Calculated properties

BiSbS3 (C2/m) / HSE06+D3 / density 5.426 g/cm³ / mean distance to the nearest neighbour 2.512 Å / lattice constant a 14.45 Å / lattice constant b 3.828 Å / lattice constant c 9.484 Å / β of the conventional cell 95.00 °
V4Cd5O12 (C2/c) / DFT-r2SCAN / density 6.111 g/cm³ / mean distance to the nearest neighbour 2.012 Å / lattice constant a 8.977 Å / lattice constant b 8.913 Å / lattice constant c 13.61 Å / β of the conventional cell 107.0 °
MgRhF6 (P-3) / DFT-r2SCAN / density 4.181 g/cm³ / mean distance to the nearest neighbour 1.911 Å / lattice constant a 4.942 Å / lattice constant c 13.59 Å
CoPd2PtGe8 (C2) / DFT-r2SCAN / density 8.773 g/cm³ / mean distance to the nearest neighbour 2.514 Å / lattice constant a 5.907 Å / lattice constant b 11.43 Å / lattice constant c 5.878 Å / β of the conventional cell 90.09 °
Mo4GaSiC2 (P-6m2) / DFT-r2SCAN / density 8.020 g/cm³ / mean distance to the nearest neighbour 2.260 Å / lattice constant a 3.094 Å / lattice constant c 12.63 Å / mean distance from the Si site to its 6 nearest neighbours 2.593 Å
silicon tetrachloride (I-43m) / HSE06+D3 / density 1.539 g/cm³ / mean distance to the nearest neighbour 2.016 Å / lattice constant a 7.158 Å / mean distance from the Cl site to its first shell of neighbours 2.016 Å; vs experiment: SiCl4 (phase not stated): density 1.9 g/cm³ (176 K, solid)
L12 TiPd3 (Pm-3m) / DFT-PBEsol / density 10.55 g/cm³ / mean distance to the nearest neighbour 2.734 Å / lattice constant a 3.866 Å / mean distance from the Ti site to its 12 nearest neighbours 2.734 Å; vs experiment: a = 3.82 Å (diffraction)
SnGe2SiTe8 (P-4) / DFT-PBEsol / density 5.462 g/cm³ / mean distance to the nearest neighbour 2.581 Å / lattice constant a 6.047 Å / lattice constant c 10.92 Å / mean distance from the Te site to its 2 nearest neighbours 2.626 Å
UNiSb2 (P4/nmm) / DFT-PBEsol (remark: not the ground state) / density 10.90 g/cm³ / mean distance to the nearest neighbour 2.793 Å / lattice constant a 4.298 Å / lattice constant c 8.911 Å / mean distance from the Ni site to its 12 nearest neighbours 2.862 Å; vs experiment: a = 4.322, c = 9.081 Å
Hf3VN (C2/m) / DFT-r2SCAN / density 11.76 g/cm³ / mean distance to the nearest neighbour 2.118 Å / lattice constant a 6.981 Å / lattice constant b 9.823 Å / lattice constant c 5.971 Å / β of the conventional cell 124.1 °
Zr3MoCo2Cu2 (P4mm) / DFT-r2SCAN / density 8.149 g/cm³ / mean distance to the nearest neighbour 2.611 Å / lattice constant a 4.478 Å / lattice constant c 6.245 Å / mean distance from the Zr site to its 14 nearest neighbours 2.983 Å
TaCdI4 (C2/m) / r2SCAN+D3(BJ) (remark: doubtful: the cells may be in different spin or electronic states, so their differences needn't come from the stated change) / density 6.520 g/cm³ / mean distance to the nearest neighbour 2.838 Å / lattice constant a 14.84 Å / lattice constant b 3.855 Å / lattice constant c 7.962 Å / β of the conventional cell 116.4 °
Hf4Ni3Au (Pm) / DFT-r2SCAN / density 13.24 g/cm³ / mean distance to the nearest neighbour 2.659 Å / lattice constant a 5.356 Å / lattice constant b 4.115 Å / lattice constant c 6.622 Å / β of the conventional cell 110.9 °
CS2 (P42/mnm) / HSE06+D3 / density 1.359 g/cm³ / mean distance to the nearest neighbour 1.541 Å / lattice constant a 5.441 Å / lattice constant c 6.284 Å / mean distance from the S site to its first shell of neighbours 1.541 Å; vs experiment: CS2 (Cmce): density 1.554 g/cm³
YGa12 (Fm-3m) / DFT-r2SCAN / density 5.290 g/cm³ / mean distance to the nearest neighbour 2.478 Å / lattice constant a 10.51 Å / mean distance from the Ga site to its 5 nearest neighbours 2.502 Å
Cd2Be4Se3S3 (P1) / DFT-r2SCAN / density 4.351 g/cm³ / mean distance to the nearest neighbour 2.226 Å / lattice constant a 6.387 Å / lattice constant b 6.544 Å / lattice constant c 6.551 Å / mean distance from the Be site to its 4 nearest neighbours 2.200 Å
YCuSn2S4 (P2/m) / DFT-r2SCAN / density 4.884 g/cm³ / mean distance to the nearest neighbour 2.740 Å / lattice constant a 6.689 Å / lattice constant b 3.945 Å / lattice constant c 7.071 Å / β of the conventional cell 109.3 °
LiAgSiSSe2 (P21) / DFT-HSE06 / density 4.075 g/cm³ / mean distance to the nearest neighbour 2.326 Å / lattice constant a 7.024 Å / lattice constant b 6.215 Å / lattice constant c 7.127 Å / β of the conventional cell 119.3 °